1. AlGaN:Si (Al content 81%, Si concentration 10^19.1 cm⁻³, T_growth = 1050 °C, Δμ(N) = −0.1 eV): HSE (32% exact exchange) defect energies with charge neutrality (remark: the most electrons that any dose of the donor gives) log10 of the doping limit per cubic centimeter 15.79
2. KBF4 [I41/a, tetragonal]: an estimate of Eu²⁺'s light (r2SCAN+U ΔSCF and a learned potential's force constants) predicted full width at half maximum of Eu²⁺ emission at 300 K 199 meV
3. CrB-type CaSi(010) surface [Cmcm, orthorhombic]: r2SCAN+rVV10 surface energy 0.7 J/m²
4. VPS(103) surface [Immm, orthorhombic]: DFT-PBE surface energy 0.5 J/m²
5. O-bridged dimer H2N-Si-O-Si-Cl: Quantum ESPRESSO (PBE, equivalent core) O 1s core-level shift -0.69 eV, N 1s core-level shift -0.10 eV, left-atom Si 2p BE shift 1.46 eV, ΔEB(Si 2p) of the right atom 1.71 eV
6. AlN-based alloy (GaN fraction: 6%, dopant: Mg, doping level: 10^16.2/cm³, growth temp.: 950 °C, anion share: 1): VASP (PBEsol with hybrid band edges) acceptor level EA 1.18 eV
7. NV⁻ center in 3C-SiC under (−1, −1, −1)% strain: ΔSCF r2SCAN with transition dipole from the orbitals 1/Γ_rad 42.4 ns
8. Li4BaNi(101) surface [P4/nbm, tetragonal], NM calculation: DFT (r2SCAN) surface energy 0.3 J/m²
9. DyCo2Si2 [I4/mmm, tetragonal], H_i: DFT (r2SCAN) (remark: 4f moments left out) interstitial hydrogen binding energy -0.26 eV, relaxation volume of one H interstitial 3.2 Å3, change in total magnetization of the cell upon insertion of one H atom 1.28 Bohr magnetons
10. PdSnF8(100) surface [C2/m, monoclinic]: rev-vdW-DF2 surface energy 0.1 J/m²
11. Y2O2BrCl [P4mm, tetragonal]: HSE06+D3 V/N 17 A^3/atom
12. ScTaN2(0001) surface [P63/mmc, hexagonal]: DFT-PBE surface energy 2.8 J/m²
13. CuGaO2, doped with 10^20.5 cm⁻³ Li, grown at 1100 °C with anion share 0.55 and copper share 1: our DFT code (r2SCAN) log10 of the compensating charge concentration in cm⁻³ 15.62, log₁₀ of the solute saturation concentration in cm⁻³ 19.82
14. YBi2O4I(001) surface [P4/mmm, tetragonal], against: water: r2SCAN+rVV10 ionization energy calculated with the slab's functional 6.77 eV, E_vac − E_CBM with the slab's XC functional 4.88 eV
15. MoS3Cl [C2, monoclinic]: r2SCAN+D4 heat of formation -0.6 eV/atom
16. HfO2: polar orthorhombic HfO2 with 1 O and 2 Ti added, and 2 Hf removed, in charge state −2, structure ad92e3: our DFT code (PBEsol) energy difference ΔE with respect to the starting configuration -0.14 eV
17. GeH2(NMe2)2, 100 °C: B3LYP-D3(BJ) energy of the transition state on the oxide -0.05 eV, reaction energy E_rxn on the oxide substrate -0.55 eV
18. Sr2Ta2O7 [Imma, orthorhombic]: DFT (r2SCAN) total magnetic moment per atom 0.0 μB/atom
19. BeCo2O4 [P63mc, hexagonal]: DFT (r2SCAN) heat of formation -1.8 eV/atom
20. SrCd2Br6(0001) surface [P-31m, trigonal], against: CdTe: band alignment (HSE06, as a correction to r2SCAN+rVV10) ΔEc relative to CdTe (HSE06, most stable surface) 0.30 eV, HSE06 valence band offset (hole barrier) from CdTe at the most stable surface 2.35 eV, minimum band offset relative to CdTe (HSE06) 0.30 eV
21. Hf2Cd [I4/mmm, tetragonal]: r2SCAN+rVV10 total magnetic moment per atom 0.0 μB/atom
22. MgO: MgO with 4 H added and 1 Mg removed, in charge state +2, structure 92ddd9: our DFT code (PBEsol) energy difference ΔE with respect to the starting configuration -0.83 eV
23. Ir6Sn5B2 [P-62m, hexagonal]: DFT (r2SCAN) total magnetic moment per atom 0.0 μB/atom
24. Ca2AsI [R-3m, rhombohedral]: hybrid DFT (HSE06) calculated minimum direct band gap 2.57 eV
25. MnBi2 [I4/mcm, tetragonal]: DFT (r2SCAN) total magnetic moment per atom 0.0 μB/atom
26. hexagonal 4H-SiC with Ga at a doping level of 10^17 cm⁻³ (growth conditions: 1425 °C, anion share 0.8): HSE06 defect energies in mass action (remark: an upper limit) log10 of the compensating charge concentration in cm⁻³ 12
27. Ir3Ru/Ru(0001) under −1.2% strain at 160 °C and 10000 Pa: our DFT code (PBE) lowest exchange energy Eex with the second layer 0.33 eV, activation energy of the reaction between O and H atoms 0.99 eV, log10 of the cleaning time in s -1.92
28. O-bridged dimer NC-Si-O-Si-H: DFT-PBE strain and steric energy 0.33 eV per dimer, ionisation potential 6.87 eV
29. orthorhombic CsPbCl3 [Pnma, orthorhombic]: r2SCAN+rVV10 calculated minimum direct band gap 2.73 eV
30. Zn-doped (10^15.7 cm⁻³) CuGaSe2 alloyed with 50% CuInSe2 and grown at 550 °C with an anion share of 1 and a Cu share of 1: our DFT code (r2SCAN) solute supersaturation Δμ -0.970 eV
31. RbGaO [I-4m2, tetragonal]: hybrid DFT (HSE06) calculated band-gap energy 0.9 eV
32. palmierite-type Sr3(PO4)2: DFT (r2SCAN) V/N 13 A^3/atom; vs measured: volume 12.76 Å³/atom (300 K, diffraction)